First-principles data

Calculations on PbCdSTe (P4/mmm) with GGA-PBE yield a D(E) averaged from about 0.2 eV below to about 0.2 eV above E<sub>F</sub> of 0.148 states/eV per atom.

With r²SCAN, we obtain for W<sub>2</sub>Ga<sub>3</sub> intermetallic (P4/m) a formation energy from the elements of 0.26 eV/atom.

Calculations on HfZr (P-6m2) (+3% biaxial strain in the (0001) plane, other dimensions held) with GGA-PBEsol yield an average nearest-neighbor distance of 3.156 Å, a shortest Zr–X distance (X in the first shell) of 3.156 Å and a first-shell Zr bond distance (max.) of 3.263 Å.

Calculations on AuIn<sub>4</sub> intermetallic (C2/m) (+1.6% uniaxial strain along [010]) with GGA-PBEsol yield a first-shell Au bond distance (max.) of 2.804 Å and an avg. transverse strain ε<sub>T</sub> of -0.601 %.

Calculations on NaSn<sub>3</sub> intermetallic (Pm-3m) (-1.2% uniaxial strain along [001]) with MACE-MPA-0 (machine-learned potential) (remark: without LO-TO splitting) yield a highest Γ-point phonon frequency of 153 cm⁻¹.

Calculations on face-centered cubic palladium with GGA-PBE yield an a-axis length of 3.941 Å, a ρ of 11.54 g/cm³, an average nearest-neighbor distance of 2.787 Å and a minimum Pd–neighbor distance d<sub>min</sub> of 2.787 Å. When it is measured, a = 3.891 Å and the density is 12.02 g/cm³ (wrought metal).

Calculations on GeSi5C6 (P3m1) (-4.5% biaxial strain in the (0001) plane) with GGA-PBEsol yield an elastic strain energy of 85.95 meV/atom and a ⟨σ<sub>∥</sub>⟩ (tension positive) of -31.01 GPa.

With GGA-PBE, we obtain for Si<sub>3</sub>Ge<sub>5</sub> (P-43m) (+1% biaxial strain in the (001) plane, other dimensions held) (remark: without LO-TO splitting) a highest Γ-point phonon frequency of 385 cm⁻¹.